{"compound": "ordered SnS₀.₆Se₁.₄", "space_group": "Cm", "system": "+1.2% [010]/[100] shear strain", "method": "PET-OMAD-S+D3(BJ) (machine-learned potential)", "energy relative to the unstrained cell [meV/atom]": 0.391, "shear stress [GPa]": 0.443}
{"compound": "Pb₂FeNbO₆", "space_group": "P4/mmm", "system": "(001) in-plane biaxial strain of -0.8%", "method": "DFT-r2SCAN", "strain normal to the (001) plane [%]": 0.760}
{"compound": "Hf₃Ge₃N₈", "space_group": "R3", "method": "PBE0@PBE", "calculated band gap [eV]": 3.1}
{"compound": "NiAs-type SnCu", "space_group": "P63/mmc", "method": "DFT (LDA)", "density of states within about 0.2 eV of the Fermi level [states/eV per atom]": 0.333, "mean Fermi velocity [10⁵ m/s]": 11.04}
{"compound": "Cu₂MnSnO₄", "space_group": "I4̄2m", "method": "PBE+U", "largest spin moment on one atom [μB]": 4.445}
{"compound": "SnWO₅", "space_group": "Pmn2₁", "method": "DFT-PBEsol", "density [g/cm³]": 6.445, "mean distance to the nearest neighbour [Å]": 1.887, "lattice constant a [Å]": 3.797, "lattice constant b [Å]": 3.859, "lattice constant c [Å]": 13.45, "mean distance from the Sn site to its 5 nearest neighbours [Å]": 2.020}
{"compound": "Mg₂ZnO₃", "space_group": "P3̄m1", "method": "DFT (LDA)", "mean electron mass [electron masses]": 0.31}
{"compound": "TiMoN₂", "space_group": "Pmm2", "method": "DFT-r2SCAN", "volume [Å³ per atom]": 10}
{"compound": "ZrZn₂Ga", "space_group": "P4/mmm", "method": "MACE-MPA-0 (machine-learned potential)", "lowest optical phonon at the zone centre (negative if imaginary) [cm⁻¹]": 109.5}
{"compound": "Ga₂NP", "space_group": "P3m1", "system": "(0001) in-plane biaxial strain of -1.5%", "method": "DFT-PBE", "energy relative to the unstrained cell [meV/atom]": 5.085, "mean in-plane stress, positive in tension [GPa]": -3.368}
{"compound": "Li5Cl4Br", "space_group": "I4/mmm", "system": "at 16 GPa", "method": "DFT-PBEsol", "remark": "without LO-TO splitting", "top optical phonon [cm⁻¹]": 483, "observed": "LiBr0.2Cl0.8 (alloy, Fm-3m): highest zone-centre phonon = 189 cm⁻¹ (film, 295 K, far-infrared transmission minimum)"}
{"compound": "Cd3ZnS2Se2", "space_group": "Pm", "system": "+2.4% biaxial strain in the (001) plane", "method": "Stillinger-Weber (force field)", "volume [Å³ per atom]": 26}
{"compound": "TaSiCSn", "space_group": "Pmn2₁", "method": "MACE-MPA-0 (machine-learned potential)", "remark": "doubtful: it relaxed to a cell whose proportions differ from the given one's by over 8%", "volume [Å³ per atom]": 16}
{"compound": "LaGa₂", "space_group": "P6/mmm", "system": "(0001) in-plane biaxial strain of +0.75%", "method": "PET-OMat-S (machine-learned potential)", "remark": "without LO-TO splitting", "top optical phonon [cm⁻¹]": 226}
{"compound": "Sc₂Ge₂S₅", "space_group": "P3̄m1", "method": "DFT-r2SCAN", "hole mass (harmonic mean over directions) [m_e]": 0.377}
{"compound": "SbTiO₃", "space_group": "R3m", "method": "MACE-MPA-0 (machine-learned potential)", "energy of formation [eV per atom]": -2.1}